{"compound": "K4SeTe(11-20) slab", "space_group": "R-3m, rhombohedral", "system": "slab thickness = 11.1 Å", "method": "HSE06@PBE", "electron affinity [eV]": 1.78}
{"compound": "Cu2InAlO4 (copper indium aluminum oxide)", "space_group": "C2/m, monoclinic", "method": "PBE", "remark": "doubtful", "static dielectric constant": 9.5}
{"compound": "InAl3As4 (indium aluminum arsenide)", "space_group": "Cm, monoclinic", "system": "zinc incorporated on the aluminum sublattice (site 1 of 3), with 8.33% zinc", "method": "PBE", "calculated widest gap near the Fermi level [eV]": 1.188, "calculated gap between filled and empty levels [eV]": 0.000}
{"compound": "BeNi", "space_group": "Pm-3m", "method": "PBEsol", "volume [Å³/atom]": 8.6}
{"compound": "In4Al2As3Sb3", "space_group": "P1, triclinic", "system": "neutral antimony vacancy (next to 4 In), 24-atom cell, μi = μi(pure element)", "method": "PBEsol", "formation energy [eV]": 1.63}
{"compound": "IrPdGe", "space_group": "P4/nmm", "system": "(100) surface, 7.8 Å film", "method": "r²SCAN", "density of states within about 0.2 eV of the Fermi level [states/eV per atom]": 0.635}
{"compound": "lithium niobite (LiNbO2)", "system": "chlorine incorporated on the oxygen sublattice, 1-in-16 replacement", "method": "r²SCAN", "net spin moment of the cell [μB]": 0.998, "largest spin moment on one atom [μB]": 0.206}
{"compound": "Sc3AlN4 (scandium aluminum nitride)", "space_group": "R-3m, rhombohedral", "system": "mercury incorporated on the aluminum sublattice, 1-in-4 replacement", "method": "r²SCAN", "calculated widest gap near the Fermi level [eV]": 0.309, "calculated gap between filled and empty levels [eV]": 0.000}
{"compound": "CdSnO3 (cadmium tin oxide)", "space_group": "R32, rhombohedral", "system": "aluminum incorporated on the tin sublattice, 1-in-6 replacement", "method": "B3LYP", "calculated widest gap near the Fermi level [eV]": 1.558, "calculated gap between filled and empty levels [eV]": 0.000, "net spin moment of the cell [μB]": 1, "largest spin moment on one atom [μB]": 0.170, "measured": "undoped CdSnO3 (Pnma): band gap 3.0 eV (powder)"}
{"compound": "intermetallic CoAg", "space_group": "P4/mmm, tetragonal", "method": "EAM (force field)", "volume [Å³/atom]": 14.3}
{"compound": "zincblende SiGe(110) slab", "space_group": "F-43m, cubic", "system": "hydrogen-terminated film, 5.9 Å thick", "method": "PBEsol", "ionization potential [eV]": 4.67}
{"compound": "Hf2TiVO8", "space_group": "Cmm2", "system": "neutral O vacancy (site 2 of 4), 24-atom cell", "method": "PBEsol", "mean outward shift of the defect site's first shell of neighbours [Å]": 0.305, "largest shift of a host atom [Å]": 0.378}
{"compound": "rock-salt SnSb", "space_group": "Fm-3m", "system": "neutral H interstitial, 32-atom cell", "method": "LDA", "density of states within about 0.4 eV of the Fermi level [states/eV per atom]": 0.463}
{"compound": "Ba2SrZr2SnO9", "space_group": "Cmmm, orthorhombic", "method": "r²SCAN", "remark": "doubtful", "hole mass (harmonic mean over directions) [m_e]": 1.241}
{"compound": "Li2MgMn3O8", "space_group": "R-3m", "system": "neutral H interstitial, 28-atom cell", "method": "PBE", "net spin moment of the cell [μB]": 17, "largest spin moment on one atom [μB]": 2.383}
{"compound": "intermetallic Pd3Ag(100) slab", "space_group": "I4/mmm, tetragonal", "system": "slab thickness = 3.9 Å", "method": "PBE", "work function [eV]": 4.71}
{"compound": "Na2CdSiO4", "space_group": "C2221, orthorhombic", "system": "germanium incorporated on the silicon sublattice, 1-in-4 replacement", "method": "HSE06@PBE", "calculated widest gap near the Fermi level [eV]": 3.982, "calculated gap between filled and empty levels [eV]": 3.982}
{"compound": "Si", "method": "CHGNet 0.3.0 (machine-learned potential)", "volume [Å³/atom]": 20.4, "measured": "volume 20.02 Å³/atom (298 K, diffraction)"}
{"compound": "WNbS2Se2", "space_group": "P3m1, trigonal", "system": "neutral lithium in an interstitial position, 24-atom cell, μi = μi(pure element)", "method": "optB86b-vdW", "remark": "doubtful: it includes the strain energy of another functional's geometry", "formation energy [eV]": -1.94}
{"compound": "intermetallic IrPd3(10-10) slab", "space_group": "P-3m1, trigonal", "system": "slab thickness = 9.4 Å", "method": "LDA", "work function [eV]": 5.64}
{"compound": "MgZnO2 (magnesium zinc oxide)", "space_group": "R3m, rhombohedral", "system": "(11-20)-oriented surface, slab thickness = 4.9 Å", "method": "PBE", "calculated band gap [eV]": 2.04, "measured": "Mg0.5Zn0.5O (alloy): band gap 4.5 eV (film, metastable solid solution)"}
{"compound": "BeZn2SSe2", "space_group": "P3m1", "system": "(11-20) surface, 3.8 Å film", "method": "PBEsol", "calculated band gap [eV]": 3.10}
{"compound": "Sr2MgB2O6", "space_group": "C2/m", "system": "(100) surface, 11.8 Å film", "method": "PBEsol", "mean distance to the nearest neighbour [Å]": 1.657, "distance between the film's outermost nuclei [Å]": 11.66, "shortest distance between two atoms [Å]": 1.347}
{"compound": "KNa3In4Te8", "space_group": "P422", "method": "PET-OMAD-S (machine-learned potential)", "shear modulus (Hill average) [GPa]": 9.40, "Young's modulus (Hill average) [GPa]": 24.51, "highest zone-centre vibration of the computed cell [cm⁻¹]": 189.4, "energy of mixing from KInTe2 and NaInTe2 in the I4/mcm structure [meV/atom]": 3.214, "Poisson's ratio (Hill average)": 0.304, "longitudinal speed of sound in a polycrystal [km/s]": 2.495}
{"compound": "Ti4CN3", "space_group": "R-3m, rhombohedral", "system": "neutral carbon vacancy, 32-atom cell, μi = μi(pure element)", "method": "PET-OMat-S (machine-learned potential)", "formation energy [eV]": 1.03}
{"compound": "SrCd2Sb2 (strontium cadmium antimonide)", "space_group": "P-3m1, trigonal", "system": "(11-20)-oriented surface, slab thickness = 7.2 Å", "method": "PBE", "ionization potential [eV]": 4.02}
{"compound": "Fe(001) slab", "space_group": "Fd-3m, cubic", "system": "slab thickness = 6.1 Å", "method": "PBE", "mean distance to the nearest neighbour [Å]": 2.373, "distance between the film's outermost nuclei [Å]": 4.997, "shortest distance between two atoms [Å]": 2.184}
{"compound": "In6SbAs2P3", "space_group": "P31m, trigonal", "method": "r2SCAN+D3(BJ)", "volume [Å³/atom]": 27.7}
{"compound": "CsGaS2-mC16(001) slab", "system": "slab thickness = 11.0 Å", "method": "PBE", "surface energy [J/m2]": 0.36}
{"compound": "Hf3Ge2 (hafnium germanide)", "space_group": "P4/mbm, tetragonal", "system": "neutral hafnium vacancy (6-fold site), 30-atom simulation cell, Hf-rich chemical potentials", "method": "r²SCAN", "remark": "doubtful: it includes the strain energy of another functional's geometry", "formation energy [eV]": 3.42}
{"compound": "Mg2CdZn3O6", "space_group": "P3m1", "method": "r²SCAN", "shear modulus (Hill average) [GPa]": 78.38, "Young's modulus (Hill average) [GPa]": 204.5, "elastic constant C11 [GPa]": 290.1, "elastic constant C12 [GPa]": 120.9}
{"compound": "pyrite-type PdSe2(010) slab", "system": "slab thickness = 6.3 Å", "method": "PBEsol", "work function [eV]": 5.04, "measured": "PdSe2 (puckered pentagonal layered, Pbca): work function 4.88 eV (film, 20 layers, Kelvin probe force microscopy)"}